compound; space group; system; measured; functional; remark; result
KTlPb₂Cl₆; R3; -; -; mBJ; -; electron band mass 1.13 m₀
BeCd₂Te₃; P3m1; +1.2% biaxial strain in the (0001) plane; -; DFT-HSE06; -; calculated E_gap 1.92 eV
Ba₃MgN; Pm3̄m; -; -; DFT-r2SCAN; -; "density 4.090 g/cm³; average nearest-neighbor distance ⟨dNN⟩ 3.073 Å; unit-cell parameter a 5.675 Å; average Ba-site bond length (2 nearest neighbors) 2.838 Å"
IrB₄; R3̄m; -; -; optB88-vdW; -; mean density of states in a window of roughly ±0.2 eV centred on EF 0.338 states/eV per atom
MoO₃-II; P2₁/m; +3% biaxial strain in the (001) plane; MoO3 (orthorhombic alpha-MoO3, Pnma): smallest direct gap = 3.2 eV (nanostructure, diffuse reflectance spectroscopy); DFT (LDA); -; calculated min. direct gap 3.029 eV
Ti₃TaC₂; R3̄m; -; -; MACE-MPA-0 (machine-learned potential); -; mean atomic volume 13.3 Å³/atom
Au₃Cu₅; Cmmm; -; -; MS1; -; mean atomic volume 13.4 Å³/atom
ordered Ti₀.₂Zr₀.₈; R3̄m; -; -; DFT (LDA); -; mean density of states in a window of roughly ±0.2 eV centred on EF 1.731 states/eV per atom
chalcopyrite CdGeP₂; I4̄2d; -; -; PET-MAD-S 1.6 (machine-learned potential); -; lowest q = 0 optical phonon frequency ν_opt (minus sign if imaginary) 66.12 1/cm
SrCaMgAsP; Cmc2₁; -; -; DFT-HSE06; -; E_form -1.21 eV atom⁻¹
Mg₂SeCl₂; P3̄m1; -; -; TM; doubtful: it includes the strain energy of another functional's geometry; E_form -1.71 eV atom⁻¹
TiV₃C₄; Pmm2; -; -; DFT-r2SCAN; -; "density 4.405 g/cm³; average nearest-neighbor distance ⟨dNN⟩ 1.943 Å; unit-cell parameter a 3.211 Å; length of lattice vector b 6.433 Å; c-axis length 4.540 Å; mean bond length at the V site for 4-fold coordination 1.944 Å"
TaSi₅C₄Ge₂; P3m1; -; -; r2SCAN-L; -; calculated E_gap 0.00 eV
IrCuAl2; Cmme; -; -; DFT (LDA); -; mean atomic volume 12.9 Å³/atom
ordered Sr₀.₅Ba₀.₅O₂; C2/m; -; -; DFT-r2SCAN; -; "density 5.243 g/cm³; average nearest-neighbor distance ⟨dNN⟩ 1.868 Å; unit-cell parameter a 7.742 Å; length of lattice vector b 3.655 Å; c-axis length 7.370 Å; β (conventional cell) 118.6 deg"
NiAs-type AlAs; P6₃/mmc; +1.2% biaxial strain in the (0001) plane; unstrained AlAs (F-43m): volume = 22.67 Å³/atom (diffraction); r2SCAN-L; -; mean atomic volume 18.4 Å³/atom
rock-salt SnTe; Fm-3m; +2% biaxial strain in the (111) plane, other dimensions held; -; DFT (LDA); -; "energy relative to the unstrained structure 8.098 meV atom⁻¹; average in-plane stress (tensile positive) 2.037 GPa"
Mg₂LaNbO₆; R3; -; -; DFT-r2SCAN; -; mean atomic volume 12.0 Å³/atom
CsAgS; P6₃/mmc; on the lattice of RbAgS; -; r2SCAN+D3(BJ); -; calculated min. direct gap 1.153 eV
Cs₄RbCuO₂Te; P4/mmm; +1.12% shear strain between [110] and [001]; -; TASK; -; calculated min. direct gap 2.477 eV
V6Cu3Ag; Amm2; -; -; PET-OMat-S (machine-learned potential); -; mean atomic volume 13.5 Å³/atom
TiPtGa; P63/mmc; -; -; BEEF-vdW; -; lowest q = 0 optical phonon frequency ν_opt (minus sign if imaginary) 80.74 1/cm
InGaNBi; Pmn2₁; -; -; optPBE-vdW; -; E_form 0.17 eV atom⁻¹
vacancy-ordered double perovskite Cs₂TiBr₆; -; -; -; r2SCANh; -; calculated min. direct gap 2.629 eV
Sc4Pt4Bi3Sb; P-43m; -; -; PET-OMAD-S (machine-learned potential); -; mean atomic volume 21.9 Å³/atom
Ba₂AlGa₃Se₈; Pm; -; -; DFT-PBEsol; -; mean atomic volume 28.1 Å³/atom
Ti6Ga2C; P4/mmm; -; -; PET-MAD-S 1.6 (machine-learned potential); -; E_form -0.56 eV atom⁻¹
ZnSe; Fm3̄m; +3% biaxial strain in the (001) plane; unstrained ZnSe (cubic, F-43m): band gap = 2.67 eV (300 K); HSE03; -; calculated E_gap 0.00 eV
MoAs₂; C2/m; +1.5% uniaxial strain along [001]; unstrained MoAs2 (C2): volume = 16.77 Å³/atom (diffraction); r2SCAN+D3(BJ); -; mean atomic volume 16.8 Å³/atom
Na₂Bi₂O₂SSe; P4mm; -; -; PET-OMAD-S+D3(BJ) (machine-learned potential); -; mean atomic volume 18.1 Å³/atom
half-Heusler LiCaP; F4̄3m; -; -; PET-OMAD-S (machine-learned potential); -; mean atomic volume 22.2 Å³/atom
BaCu2Bi2; P4/nmm; -; -; HISS; doubtful; mean density of states in a window of roughly ±0.2 eV centred on EF 0.281 states/eV per atom